DFT results

Calculations on NiAs-type chromium monotelluride (-3% (0001) biaxial strain) with r²SCAN yield a net moment of 1.9 μB/atom. Experiment gives unstrained CrTe (NiAs type, P63/mmc) a saturation moment per atom of 1.15 μB.
With PBEsol, we obtain for ordered Hg0.5Zn0.5Se (P63mc) (P3m1 chemical order, 50% hetero-pairs) a volume of 26 Å³/atom.
Calculations on CoRu3Si4 (Pm) (+1.5% uniaxial deformation along [100], cell otherwise fixed) with PBE yield a mean distance to the nearest neighbour of 2.413 Å, a shortest distance from Co to its first shell of neighbours of 2.363 Å and a longest distance from Co to its first shell of neighbours of 2.445 Å.
With PBEsol, we obtain for a 2D slab of NaSbSeTe (-1.2% uniaxial strain along the shortest lattice vector) an electron affinity of 4.3 eV.
Calculations on Cs2Na2Sb2O5 (Cm) (+1% (010) biaxial strain) with PBE yield a theoretical band gap of 2.7 eV.
Calculations on Cd3ZnSe2Te2 (P3m1) with SevenNet-l3i5+D3(BJ) (machine-learned potential) (remark: without LO-TO splitting) yield a top optical phonon of 192 cm-1.
With PBEsol, we obtain for SiC (P63/mmc) (remark: doubtful: it includes the strain energy of another functional's geometry) an energy relative to the R3m structure of 708.5 meV/atom.
Calculations on a 2D slab of antimony oxysulfide with r²SCAN yield an ionization energy of 5.6 eV.
With PBE, we obtain for TiMoN2 (Pmm2) a density of 7.212 g/cm³, a mean distance to the nearest neighbour of 2.151 Å, a lattice constant a of 2.777 Å, a lattice constant b of 2.873 Å, a lattice constant c of 4.959 Å and a mean distance from the Ti site to its 6 nearest neighbours of 2.156 Å.
With PBEsol, we obtain for cristobalite-type BPO4 (I-4) an elastic constant C33 of 167.5 GPa, an elastic constant C44 of 73.90 GPa, a Poisson's ratio (Hill average) of 0.136, a longitudinal speed of sound in a polycrystal of 7.176 km/s, a transverse speed of sound in a polycrystal of 4.657 km/s and an elastic Debye temperature of 701.4 K.
Calculations on B2NP (P-6m2) with r²SCAN yield a theoretical smallest direct gap of 0.678 eV.
Calculations on Ni2GaBi (Pmn21) (-1.5% [001] uniaxial strain) with PBE yield a volume of 16 Å³/atom.
Calculations on TiTaRu2 (P4/mmm) (+2% biaxial strain in the (110) plane) with AM05 yield a density of states within about 0.2 eV of the Fermi level of 0.789 states/eV per atom, a mean Fermi velocity of 3.587 10⁵ m/s, an energy relative to the unstrained cell of 12.24 meV/atom and a mean in-plane stress, positive in tension of 6.627 GPa.
With PBE, we obtain for InAl2PAs2 (Imm2) (-1.2% (010) biaxial strain) an energy relative to the unstrained cell of 3.014 meV/atom and a mean in-plane stress, positive in tension of -1.651 GPa.
With PBE, we obtain for GaAl2SbAs2 (I-4m2) (under an applied pressure of 2 GPa) (remark: doubtful) a static permittivity of 14.
With PW91, we obtain for TaWTe4 (P-6m2) a density of states within about 0.2 eV of the Fermi level of 0.491 states/eV per atom.
Calculations on indium monotelluride (C2/m) with LDA yield a bulk modulus of 29 GPa. In experiments on InTe (I4/mcm), the bulk modulus is 28.7 GPa (high-pressure diffraction).
With LDA+U, we obtain for Sr2CdWO6 (Imm2) (remark: doubtful) a mean electron mass of 1.97 m_e.
Calculations on pyrite-type ruthenium oxide with r²SCAN yield a lattice constant a of 4.838 Å, a density of 7.805 g/cm³ and a mean distance to the nearest neighbour of 1.981 Å. In experiments on it, a = 4.859 Å (time-of-flight neutron powder diffraction). In experiments on RuO2 (P42/mnm), the density is 7.05 g/cm³.
With MACE-MPA-0 (machine-learned potential), we obtain for Ag2CuSn (Pmm2) (+2% (001) biaxial strain, out-of-plane dimension fixed) an energy relative to the unstrained cell of 6.664 meV/atom and a mean in-plane stress, positive in tension of 2.791 GPa.
Calculations on ordered MoSe0.5Te1.5 (Imm2) with LDA yield a theoretical smallest direct gap of 0.899 eV.
Calculations on WMo (Amm2) (-0.75% uniaxial strain along [010]) with PET-OMat-S (machine-learned potential) yield a volume of 16 Å³/atom.
With PBEsol, we obtain for HfWN2 (P-6) (+0.75% (0001) biaxial strain) a density of states within about 0.4 eV of the Fermi level of 0.160 states/eV per atom, an energy relative to the unstrained cell of 2.483 meV/atom and a mean in-plane stress, positive in tension of 4.757 GPa.
Calculations on Hf2ZrTiSi4 (Pm) (-0.75% (100) biaxial strain) with PBEsol yield a volume of 16 Å³/atom.